With GGA-PBEsol, we obtain for the (0001) surface of rhombohedral In2O3 (t_film = 9.7 Å) a conduction band minimum below the vacuum level of 5.14 eV. Measurements on In2O3 (Ia-3) find an electron affinity of 4.5 eV. With GGA-PBEsol, we obtain for HfTa3O8 (space group C2/m) an average distance from Ta to its 6 nearest neighbors of 2.041 Å. With GGA-PBEsol, we obtain for Ga incorporated on the Al sublattice (Ga_Al) (next to 6 Al and 6 Hf) in ZrHf3Al2N2 (space group P3m1) (25% Ga doping) a density of states within about 0.4 eV of the Fermi energy of 0.337 states/eV per atom. Calculations on a 2D slab of Hf3ZrS5Se3 (space group Pm) (number of layers: 1) with HSE06@PBE yield an ionisation energy of 6.39 eV. Calculations on Cd incorporated on the Al sublattice (Cd_Al) in LaYAl2O6 (space group R32) (1 out of 8) with PET-OMat-S (machine-learned potential) yield a ΔE_sub of 7.18 eV. With GGA-PBE, we obtain for the (11-20) surface of MgCdZnO3 (space group P3m1) (t_film = 10.1 Å) an ionisation energy of 5.58 eV. With DFT-LDA, we obtain for CuCr4FeS8 (space group F-43m) (remark: not the ground state) a density of states within about 0.4 eV of the Fermi energy of 0.678 states/eV per atom, a spin polarization near E_F of -1.91 % and a maximum site-projected spin moment of 2.777 μB. When CuCr4FeS8 (F-43m) is measured, the ordered moment is 3.06 μB (powder, for Fe, neutron diffraction). With GGA-PBE, we obtain for sphalerite-type CdSe an isotropic aggregate V_P of 3.471 km s⁻¹, an aggregate shear-wave velocity V_S of 1.626 km s⁻¹ and a Θ_D (elastic) of 175.5 K. When CdSe (P63mc) is measured, the longitudinal speed of sound is 3.86 km/s (single crystal, 300 K, piezoelectrically active mode), the transverse speed of sound is 1.54 km/s (300 K) and the Debye temperature is 181 K. With GGA-PBE, we obtain for the (100) surface of MnP-type CrP (space group Pnma) (t_film = 5.3 Å) (remark: doubtful: it includes the strain energy of another functional's geometry) an E_surf of 2.51 J/m². Calculations on Na3WN3 (space group Cc) with optB88-vdW yield a calculated max. energy gap near E_F of 1.738 eV and a calculated HOMO-LUMO energy gap ΔE_HL of 1.738 eV. With GGA-PBEsol, we obtain for ordered In0.5Ga1.5O3 (space group Cm) an atomic volume of 11.5 Å3/atom. With GGA-PBE, we obtain for B substituting for Si in PbSiGe2 (space group P-4m2) (1 in 8) (remark: doubtful) a density of states within about 0.4 eV of the Fermi energy of 0.158 states/eV per atom.